Simulation summary

Calculations on ordered Sn₀.₂₅Ge₀.₃₇₅Si₀.₃₇₅ in #1 with HSE06@PBE yield a theoretical maximum gap around the Fermi energy of 0.703 eV and a theoretical electronic gap between occupied and empty levels of 0.703 eV.
Calculations on a (010)-oriented brookite TiO₂ surface (4.6 Å film) with HSE06 yield a VBM depth below vacuum of 9.18 eV. In the lab, TiO2 (anatase, I41/amd) shows an ionisation energy of 7.3 eV (valence band maximum relative to vacuum).
With HSE06, we obtain for V₃NbSe₈ in #12 a largest atomic spin magnetic moment of 1.797 μB.
Calculations on CaC2-type LaC₂ with r²SCAN yield a lattice constant a of 3.951 Å and a c lattice constant of 6.570 Å. In experiments on it, a = 3.93, c = 6.56 Å (C11).
Calculations on Mo₃W₂Nb in #38 with MACE-MPA-0 (machine-learned potential) yield a Hill-averaged shear modulus GH of 120.9 GPa, a polycrystalline Young's modulus (Hill) of 322.4 GPa, a Voigt-Reuss-Hill Poisson ratio ν_VRH of 0.333, a vL (polycrystal) of 6.143 km/s, an aggregate shear-wave velocity VS of 3.073 km/s and a θD^el of 405.8 K.
With PBE, we obtain for the neutral Ge_Si defect (site 1 of 5) in Si₅C₃Ge₂ in #8 (30-atom cell, from the pure elements) an E_f of 0.71 eV.
With PBEsol, we obtain for the (10-10) surface of MnCu in R-3m (4.2 Å film) (remark: doubtful) a surface energy per unit area of 2.52 J m-2.
With WC, we obtain for a (001)-oriented rocksalt KCl surface (15.6 Å film) a theoretical lowest direct bandgap of 5.165 eV. Measurements on bulk KCl (rocksalt, Fm-3m) find a band gap of 8.4 eV.
With PBE, we obtain for a (11-20)-oriented BiLiO₃ surface in #167 (8.1 Å film) a theoretical lowest direct bandgap of 0.149 eV. Experimentally, bulk BiLiO3 (Pccn) has an optical gap of 1.7 eV (diffuse reflectance).
Calculations on a neutral Ti-on-Nb antisite in TiNbCN in P-1 (32-atom cell) with r2SCAN+SOC yield an average DOS within approximately ±0.4 eV of the Fermi level of 0.339 states/eV per atom.
With r²SCAN, we obtain for the F_O defect (next to 1 W) in ordered W₀.₅Mo₀.₅O₃ in #103 (1 in 24) a lattice constant a of 5.242 Å, a c lattice constant of 7.926 Å, an avg. dopant–NN distance of 1.973 Å and a ΔV/V (per-atom volumes) of 0.451 %.
Calculations on the (110) surface of VCo2Si in Fm-3m (4.0 Å film) with RPBE yield a work function φ of 4.24 eV.
Calculations on the P_N defect in rocksalt ZrN in #225 (1 in 16) with r²SCAN (remark: doubtful) yield a ΔE_sub of 3.26 eV.
Calculations on zincblende Si₀.₅Ge₀.₅ with GFN1-xTB (tight binding) yield a V/N of 23.1 Å3/atom.
With r²SCAN, we obtain for the (111) surface of PdSe2 in Pa-3 (3.7 Å film) a theoretical band-gap energy of 0.00 eV. As measured, bulk PdSe2 (layered pentagonal, Pbca) has a band gap of 0.49 eV (300 K, photoconductor spectral response).
With PBEsol, we obtain for the La_Mg defect in Zn₂MgO₃ in #119 (1 in 5) a lattice constant a of 3.309 Å, a doped-site bond distance d_avg, averaged over the 4 nearest neighbours of 2.263 Å and a ΔV/V (per-atom volumes) of 4.934 %.
With PBEsol, we obtain for the (100) surface of AgCuIn4 in I422 (13.5 Å film) (remark: doubtful) an average DOS within approximately ±0.2 eV of the Fermi level of 0.417 states/eV per atom.
With HSE06, we obtain for YLaO₃ in #164 a theoretical lowest direct bandgap of 5.245 eV.
Calculations on a sheet of InAlS3 in Cm (3 layers) with PBE+D3 yield a hole effective mass (harmonic mean over directions) of 0.540 m₀.
Calculations on the neutral Sᵢ defect in PtSSe in #164 (24-atom cell) with vdW-DF-C09 yield an average DOS within approximately ±0.4 eV of the Fermi level of 0.183 states/eV per atom.
With PBEsol, we obtain for the (100) surface of NbNiAl2 in I-4m2 (3.8 Å film) a theoretical band-gap energy of 0.00 eV.
Calculations on a (100)-oriented ordered In₀.₈Al₀.₂P surface in #82 (9.3 Å film) with PBE yield a surface energy per unit area of 0.84 J m-2.
With SevenNet-l3i5 (machine-learned potential), we obtain for zincblende SnC in #216 a V/N of 16.5 Å3/atom.
With PBEsol, we obtain for Ta2NbGe6 in C222 (remark: doubtful: it includes the strain energy of another functional's geometry) an enthalpy of formation of -0.37 eV per atom.